compound  space group  system  functional  remark  result  experiment
YInSSe  #160  -  PBEsol on HSE06 bands + spin-orbit coupling  -  isotropic average of the electron mobility at T = 300 K 27.66 cm²/(V s); mobility of electrons within the basal plane at T = 300 K 26.38 cm²/(V s); c-axis component of the electron mobility tensor at 300 K 30.21 cm²/(V s); hole mobility μh at 300 K (averaged over directions) 125.2 cm²/(V s); hole mobility within the (001) plane at 300 K 94.07 cm²/(V s); out-of-plane (c-axis) hole mobility at 300 K 187.3 cm²/(V s)  -
Y2IrIn intermetallic  #123  -  r2SCAN  -  volume 23.4 Å³/atom  -
BeZn3STe3  #160  -  PET-OMat-S (machine-learned potential)  without LO-TO splitting  highest phonon wavenumber at q = 0 (without LO–TO splitting) 428 cm^-1  -
LiICl2  #194  -  WC  -  electron effective mass m* 0.52 m_0  -
sodium iridium sulfide NaIrS2  #164  -  PBEsol  -  lowest zone-center optical phonon frequency (negative if imaginary) 116.7 cm^-1  -
Sr2Au2CoO2S2  I4/mmm  -  HSE06  doubtful  enthalpy of formation -1.38 eV atom⁻¹  -
Ba2CdB2O6  #12  uniaxial strain ε = +1% along [010]  PBEsol  -  calculated minimum direct band gap 3.295 eV  -
Li2TiF6  P-31m  -  PBEsol  -  lowest zone-center optical phonon frequency (negative if imaginary) 168.6 cm^-1; orientationally averaged electronic relative permittivity εr,∞ 2.580; long-wavelength index of refraction (isotropic average) 1.606; Δn (ne − no) 0.019  -
pseudowollastonite-type strontium metasilicate  -  (001) plane strained biaxially by +3.6%, remaining dimensions unchanged  r2SCAN  -  half-trace of the in-plane stress tensor (compression negative) 4.879 GPa  -
Ti3TaNb2Mn3Ru3  #35  -  PBEsol  -  polycrystalline P-wave velocity 6.231 km/s; transverse wave speed cT in a polycrystalline solid 3.277 km/s; θD from the mean sound velocity 452.2 K  -
K2Na2MgZn3P4  #42  -  PBEsol  doubtful  static dielectric constant ε0 15.8  -
lithium lutetium ruthenium oxide LiLu2RuO6  #14  -  HSE06  -  enthalpy of formation -2.53 eV atom⁻¹  -
ZrCl4 (zirconium(IV) chloride)  #121  -  HSE06+D3  -  volume 35.1 Å³/atom  ZrCl4 (P2/c): volume 27.82 Å³/atom (diffraction)
MgCd5  P-62m  -  PBEsol  -  volume 20.7 Å³/atom  -
YScAg2 intermetallic  #225  -  LDA  -  enthalpy of formation -0.33 eV atom⁻¹  -
sodium yttrium silver iodide Na2YAgI6  #146  -  HSE06  -  K0 10 GPa  -
dolomite CaMgC2O6  R-3  -  RPA@r2SCAN  -  enthalpy of formation -2.34 eV atom⁻¹  formation enthalpy -2326.3 kJ/mol (298.15 K)
Li4Se3S  #156  -  PBE0  -  calculated minimum direct band gap 2.035 eV  -
Mo2RuCu  Cmmm  -  PBEsol  -  polycrystalline Poisson's ratio ν (Hill average) 0.317; polycrystalline P-wave velocity 6.251 km/s; transverse wave speed cT in a polycrystalline solid 3.237 km/s; θD from the mean sound velocity 449.2 K  -
MgZn3Se2Te2  Cm  -  LDA  -  electron effective mass m* 0.12 m_0  -
CaLaPdAg intermetallic  #38  -  PBEsol  without LO-TO splitting  highest phonon wavenumber at q = 0 (without LO–TO splitting) 182 cm^-1  -
W3Ir intermetallic  #223  -  optB88-vdW  -  volume 15.7 Å³/atom  -
Rh2O3(II)-type gallia  -  biaxial ε∥ = -1%, (100) plane  r2SCAN  -  volume 9.3 Å³/atom  unstrained Ga2O3 (C2/m): volume 10.44 Å³/atom (273 K, diffraction)
CdHg4Se5  I-4  -  B1WC  -  calculated VBM–CBM gap 0.37 eV  -
Pd5Mg intermetallic  #65  -  PBEsol  -  enthalpy of formation -0.33 eV atom⁻¹  -
yttrium gallium selenide YGaSe2  #166  -  PET-OMat-S (machine-learned potential)  -  volume 26.9 Å³/atom  -
HfSnSe4  P2/m  -  vdW-DF2  -  lowest zone-center optical phonon frequency (negative if imaginary) 27.00 cm^-1  -
PdAuZn intermetallic  #107  -  HSE12s  doubtful: it relaxed to a cell whose proportions differ from the given one's by over 8%  mean density of states in a window of roughly ±0.2 eV centred on EF 0.276 states/eV per atom; mean magnitude of the group velocity on the Fermi surface 10.20 10⁵ m/s  -
tantalum tungsten boride TaW2B6  #166  -  r2SCAN  -  lattice parameter a 5.295 angstrom; length of lattice vector c 9.898 angstrom; volumetric mass density 12.72 g/cm³; average nearest-neighbor distance 1.946 angstrom; min. W–1NN distance 2.329 angstrom; longest center-to-vertex distance in the W coordination polyhedron 2.499 angstrom  -
Te4As3PI4  #156  uniaxial strain ε = +2.4% along [1-100]  LDA  -  volume 29.6 Å³/atom  -
α-cristobalite germanium oxide  -  uniaxial strain ε = +2.25% along [100]  PET-OMAD-S (machine-learned potential)  -  strain energy per atom 0.902 meV atom⁻¹; uniaxial normal stress (compression negative) 0.895 GPa  -
calcium zirconium phosphide CaZrP  #129  -  HSE06  -  calculated VBM–CBM gap 0.00 eV  -